Computed values

We ran DD-RSH-CAM on hexagonal BiFTe (space group P6₃mc) and found that its calculated energy band gap is 1.59 eV.
When tetragonal ClFeMoSe₄ (space group P4/nmm) is calculated with vdW-DF-C09, the calculated energy band gap is 0.00 eV.
We ran HSE on trigonal Hf₅SSe₄Te₅ (space group P3m1) and found that its calculated energy band gap is 0.00 eV.
When monoclinic C₇H₈N₄S (space group P2₁) is calculated with HSE06+D3, the calculated energy band gap is 3.66 eV.
When triclinic S₄SnTe (space group P-1) ((100) biaxial strain, ε = -0.5%) is calculated with GW (G0W0@r2SCAN), the calculated energy band gap is 1.48 eV.
When monoclinic Ge₂Pt₂SeTe (space group P2₁) ([010] axis strained uniaxially by -2%) is calculated with HSE, the calculated energy band gap is 0.63 eV.
When CaCu2Si2 (space group I4/mmm) is calculated with HSE, the calculated energy band gap is 0.00 eV.
We ran B3LYP on trigonal cesium platinum fluoride (Cs₂PtF₆) (space group P-3m1) ([1-100]–[11-20] shear strain: +1.5%) and found that its calculated energy band gap is 5.03 eV.
We ran MS-PBEl on trigonal S₄Te₂Zr₃ (space group P-3m1) and found that its calculated energy band gap is 0.00 eV.
We ran HSE on tetragonal hafnium zirconium oxide (HfZr₃O₈) (space group I-42m) ((100) biaxial strain, ε = -0.75%) and found that its calculated energy band gap is 5.66 eV.
In the lab, Zn3N2 (cubic anti-bixbyite, Ia-3) shows an optical gap of 1.35 eV (film, optical transmittance and reflectance). We ran GGA-PBEsol on orthorhombic zinc nitride (Zn₃N₂) (space group Fmmm) ([001] axis strained uniaxially by -3.6%) (remark: doubtful: it relaxed to a cell whose proportions differ from the given one's by over 8%) and found that its calculated energy band gap is 0.00 eV.
When ZnCd4S4Se (space group P1) is calculated with B1WC, the calculated energy band gap is 1.96 eV.
When trigonal F₂O₆P₂Zr (space group P-3m1) is calculated with DSH, the calculated energy band gap is 8.38 eV.
As measured, unstrained BaSi2 (orthorhombic) has a band gap of 1.3 eV (polycrystal, resistivity vs temperature). We ran MS-PBEl on trigonal BaSi2 (space group P-3m1) (-3% uniaxial strain along [1-100]) and found that its calculated energy band gap is 0.00 eV.
When orthorhombic Ba₂AgAuIn intermetallic (space group Imm2) ([010] axis strained uniaxially by -1.2%) is calculated with r²SCAN, the calculated energy band gap is 0.00 eV.
When BaLaNiAsO6 (space group Cm) is calculated with HSE, the calculated energy band gap is 3.57 eV.